Calculated properties

Compound & Symmetry & expt. & Functional & E_form [eV/atom] \\
\hline
cubic TaMn2 & Fd-3m, No. 227 & TaMn2 (P63/mmc): formation enthalpy -43 kJ/mol, or -0.15 eV per atom (give or take 0.026, by direct synthesis calorimetry) & DFT (r2SCAN) & 0.0 \\
tetragonal Sr2CaTi3O9 & P4/mmm, No. 123 & - & DFT (r2SCAN) & -3.4 \\
triclinic In2SiO5 & P-1, No. 2 & - & r2SCAN+rVV10 & -2.3 \\
orthorhombic Rb2TiO3 & Cmcm, No. 63 & - & DFT (r2SCAN) & -2.6 \\
Ca2Mg2As2Se & R-3m & - & DFT (r2SCAN) & -1.5 \\
monoclinic Ca6As2Se3 & C2/m, No. 12 & - & DFT (r2SCAN) & -1.8 \\
monoclinic Ca4Ga4Al2O12(O2) & Cm, No. 8 & - & hybrid DFT (HSE06) & -2.5 \\
rhombohedral Mg4Pd5Sb4 & R3m, No. 160 & - & r2SCAN+rVV10 & -0.6 \\